DFT (r2SCAN) predicts that the (151) orthorhombic Mg2ZrIn3 surface (space group Cmmm, no. 65) has a surface energy of 0.91 J/m2. r²SCAN's bands fitted to HSE06's (with spin-orbit coupling) predicts that triclinic SiAsS (space group P-1, no. 2) has a band gap of the bands used, in HSE06 with spin-orbit coupling of 1.93 eV. DFT (r2SCAN) predicts that the (041) orthorhombic LaNi4Pt surface (space group Cmmm, no. 65) has a surface energy of 1.88 J/m2. DFT (r2SCAN) predicts that hexagonal LaAuCd (space group P-62m, no. 189) has a net moment of 0.00 μB/atom. anisotropic Eliashberg theory in r²SCAN gives monoclinic Dy2RhGa3 (space group Cm, no. 8) a superconducting temperature by anisotropic Eliashberg theory in r2SCAN, with any correction for spin-orbit coupling of 2.1 K. DFT (r2SCAN) predicts that tetragonal TaMo8 (space group I4/mmm, no. 139) has a shear modulus of 127 GPa and a Young's modulus of 328 GPa. r²SCAN, from the optical spectrum gives YCuSn2 (space group Cmcm) a plasma energy of the free electrons of 3.95 eV. r²SCANh predicts that BaTiO3 (space group Amm2) has a volume of 12.9 Å³/atom. In experiments on it, the volume is 12.85 Å³/atom (diffraction). r²SCAN+rVV10 gives rock salt scandium monosulfide a net moment of 0.00 μB/atom. DFT (r2SCAN) gives orthorhombic Mg2TiO2(BO3) (space group Pbam, no. 55) an energy of formation of -2.97 eV/atom. r²SCAN+DMFT at 600 K with a fixed double counting, paramagnetic, from the conductivity under 0.5 eV predicts that ScFe6Ga6 (space group Immm) has a plasma energy of the conductivity under 0.5 eV by DMFT of 3.82 eV. r²SCANh predicts that Lu2Si2O7 (space group C2/m) (remark: without LO-TO splitting) has a top optical phonon of 1117 cm-1. DFT (r2SCAN) predicts that Ca3Ag4Ga4 (space group Immm) (no spin) has an energy of formation of -0.34 eV/atom. DFT (r2SCAN) gives cubic ordered In0.75Ga0.25P (space group P-43m, no. 215) a volume of 24.3 Å³/atom. DFT (r2SCAN) predicts that MgZn2(AsO4)2 (space group P21/c) has a bulk modulus of 75 GPa. DFT (r2SCAN) gives SrPd (space group Pm-3m) a shear modulus of 21 GPa and a Young's modulus of 54 GPa. a learned potential, in random cells that it relaxed and DFT didn't gives C15 HfW2 (space group Fd-3m) (pair: Hf W) an ordering energy by a learned potential, in cells that it relaxed and DFT didn't of 496 meV per atom. DFT (r2SCAN) gives CuGeAsTe (space group R3m) a free path beyond which half of the heat is carried at 300 K by the Boltzmann equation in r2SCAN of 65.5 nm and a share of the heat-carrying phonons' scattering that is by four-phonon collisions at 300 K by the Boltzmann equation in r2SCAN of 11.7 %. DFT (r2SCAN) predicts that orthoferrite TmFeO3 has a volume of 10.9 Å³/atom. In the lab, it shows a volume of 11.10 Å³/atom (diffraction). DFT (r2SCAN) gives the (11-21) surface of NbCrSi (space group P-62m) a surface energy of 2.19 J/m2. r²SCAN+rVV10 predicts that monoclinic ordered SnSe0.5S0.5 (space group P2_1/m, no. 11) has an energy of formation of -0.50 eV/atom. r²SCAN+U gives NiTiTeO6 (space group P-31c) a largest atomic moment of 1.76 μB, a magnetisation of 0.00 T and a lead of parallel spins over the best other order of -4 meV per magnetic atom. DFT (r2SCAN) predicts that orthorhombic silver(I) selenide (space group Pnma, no. 62) has a density of 8.00 g/cm³, an energy above competing phases of 9 meV/atom and a cohesive energy of 2.88 eV/atom. In experiments on Ag2Se (P212121), the density is 8 g/cm³ and the cohesive energy is 2.91 eV per atom (heats of formation). DFT (r2SCAN) predicts that orthorhombic Mg2ZrIr3 (space group Cmmm, no. 65) has an energy of formation of -0.69 eV/atom. Boltzmann equation in r²SCAN+U predicts that HfSnO4 (space group Cmmm) has a share of the lattice thermal conductivity that is tunnelling between modes at 300 K by the Boltzmann equation in r2SCAN+U of 1.01 %, a ratio of the best direction's lattice thermal conductivity to the worst's at 300 K by the Boltzmann equation in r2SCAN+U of 1.84, a lattice thermal conductivity in its worst direction at 300 K by the Boltzmann equation in r2SCAN+U of 25.41 W/(m K), a mean width of the phonons, as a share of their frequency, at 300 K by the Boltzmann equation in r2SCAN+U of 1.04 % and a mean lattice thermal conductivity in r2SCAN+U at 300 K of 33.1 W/(m K). DFT (r2SCAN) predicts that rhombohedral VFe6Ge (space group R-3m, no. 166) has a net moment of 1.67 μB/atom. Boltzmann equation in r²SCAN gives monoclinic gadolinium molybdate (remark: without scattering by spins) a ratio of the best direction's lattice thermal conductivity to the worst's at 300 K by the Boltzmann equation in r2SCAN of 1.19, a lattice thermal conductivity in its worst direction at 300 K by the Boltzmann equation in r2SCAN of 0.88 W/(m K) and a mean lattice thermal conductivity in r2SCAN at 300 K of 0.973 W/(m K). r²SCAN+rVV10 gives the (121) surface of CaAu2 (space group Imma) a surface energy of 0.91 J/m2. r²SCAN+rVV10 with independent particles and HSE06's gap, at long wavelengths gives rhombohedral ordered Mg0.5Hg0.5Te (space group R3m, no. 160) a long-wave birefringence by independent particles of 0.122 and a long-wave refractive index by independent particles of 2.82. HSE06, on the structure from r²SCAN+U gives orthorhombic copper chromate (space group Cmcm, no. 63) an electronic permittivity of 4.37. r²SCAN+rVV10 predicts that tetragonal ZrRhCu2 (space group I4/mmm, no. 139) has a volume of 14.3 Å³/atom. DFT (r2SCAN) gives LiTi2O4 (space group C2/m) a largest atomic moment of 0.23 μB, a magnetisation of 0.00 T and a lead of parallel spins over the best other order of -14 meV per magnetic atom.